compound, symmetry, case, theory, remark, result, measured
LaLuO3, P2/c, -, PBEsol, -, calculated direct band gap 3.798 eV, "LaLuO3 (Pnma): optical gap = 5.6 eV (at an unstated temperature, on a single crystal)"
Ge3 Si4 Sn1, #38, under an applied pressure of 1 GPa, PET-MAD-S 1.6 (machine-learned potential), -, average volume per atom 22.5 Å3/atom, -
CaAu5Pb2, Immm, -, MACE-MPA-0 (machine-learned potential), -, lowest ω_opt(Γ) (< 0 if imaginary) 34.47 1/cm, -
Hf2 N2 Se1, #194, -, LDA, -, hole effective mass (harmonic mean over directions) 0.379 m₀, -
Au6 Mg1 Ta1, #123, -, r2SCAN, -, calculated bandgap 0.00 eV, -
N, Cmcm, at 3 GPa, B1WC, -, calculated direct band gap 8.546 eV, "N2 (Pa-3): optical gap = 8.5 eV (film, 6 K, VUV absorption)"
Cd4 O5 Sr1, #12, -, HSE06, -, calculated bandgap 1.69 eV, -
As1 Mg1 Rb1, #129, -, PBEsol, -, hole effective mass (harmonic mean over directions) 0.591 m₀; shear modulus (VRH average) 17.48 GPa; Hill-averaged Young's modulus 42.74 GPa; elastic tensor component C11 64.91 GPa; elastic tensor component C12 8.47 GPa, -
YPtSiGe, C2/m, -, SCAN+rVV10, doubtful: it includes the strain energy of another functional's geometry, ΔHf -1.10 eV per atom, -
In1 Sb4 Te7, #164, -, HSE06, doubtful: it includes the strain energy of another functional's geometry, ΔHf -0.15 eV per atom, -
W4NiGaS8, F-43m, -, r2SCAN, -, lowest ω_opt(Γ) (< 0 if imaginary) 111.0 1/cm, -
Y3Co7Ni2, R-3m, -, r2SCAN, doubtful, lowest ω_opt(Γ) (< 0 if imaginary) 41.47 1/cm, -
Nb2 Se10 Sn3, #12, -, HISS, -, calculated bandgap 0.42 eV, -
Cu2 Ga1 O4 Sc1, #164, -, PBEsol, doubtful, hole effective mass (harmonic mean over directions) 1.041 m₀, -
Mg2SnSi2O8, C2/m, -, SevenNet-0 (machine-learned potential), -, ΔHf -2.41 eV per atom, -
Co5 Ga6 Mn1, #65, -, PBEsol, -, average volume per atom 11.6 Å3/atom, -
S1 Ta1 Te3 Zr1, #156, under biaxial strain of -1.5% in the (0001) plane, SCAN+rVV10, -, average volume per atom 26.0 Å3/atom, -
Ag1 Al4 Ca1 Ge2, #166, -, r2SCAN, -, DOS within ~0.2 eV of EF 0.162 states/eV per atom, -
Al2 C3 Ti2, #12, -, PBEsol+DMFT, -, largest long-lived d-shell local moment in the paramagnetic state 0.091 μB; maximum instantaneous local moment of a d shell 1.494 μB; mass enhancement factor 1.067, -
Au1 Sr4 Zn3, #25, -, HSE12, -, calculated bandgap 0.00 eV, -
Se4 Te2 V3, #8, +1% strain applied along the [010] axis, PBEsol+DMFT, -, largest long-lived d-shell local moment in the paramagnetic state 0.608 μB; maximum instantaneous local moment of a d shell 1.968 μB; mass enhancement factor 1.465, -
Ag1 Cu1 Se4 Si1 Zn1, #82, -, PBEsol, -, average volume per atom 22.2 Å3/atom, -
Lu2CCl2, R-3m, +2% uniaxial strain along [1-100], r2SCAN+D3(BJ), doubtful, conduction-band effective mass 0.50 m₀, -
Ag1 Al4 Ba2 Mg1, #12, -0.8% strain applied along the [010] axis, r2SCAN, "doubtful: the k-mesh, or the interpolation on it, may be too coarse", smallest first-neighbour distance of silver 2.650 Å; longest Ag–X distance (X = first-shell neighbor) 2.657 Å, -
Hf2 Mn1, #139, -, HSE06, -, elastic tensor component C13 67.29 GPa; elastic tensor component C33 224.4 GPa; elastic tensor component C44 72.47 GPa; Poisson's ratio (Voigt–Reuss–Hill average) 0.262; polycrystalline longitudinal sound velocity 4.247 km/s; polycrystalline transverse sound velocity 2.412 km/s, -
WVSe4, Cmm2, -, r2SCAN+rVV10, -, DOS within ~0.2 eV of EF 0.482 states/eV per atom, -
Ge3 Pt7 Si1, #187, -, r2SCAN, -, average volume per atom 16.1 Å3/atom, -
Al1 Eu2 Zn7, #115, "under uniaxial strain of +2% in the [110] direction, other dimensions fixed", HSE06, doubtful, DOS within ~0.2 eV of EF 0.468 states/eV per atom, -
H4 Sn1, #217, -, RPA@r2SCAN, -, ΔHf 0.28 eV per atom, -
pyrite-type GeN2, Pa-3, -, G0W0+BSE, -, binding energy of the first direct exciton 0.283 eV; RI at 589 nm (incl. excitons) 2.615, -
TaTi5Pt2, P-4m2, -, HSE06, -, lowest ω_opt(Γ) (< 0 if imaginary) 114.7 1/cm, -
Al3 Co1 Ru4, #123, -, PBEsol, not the ground state, calculated bandgap 0.00 eV, -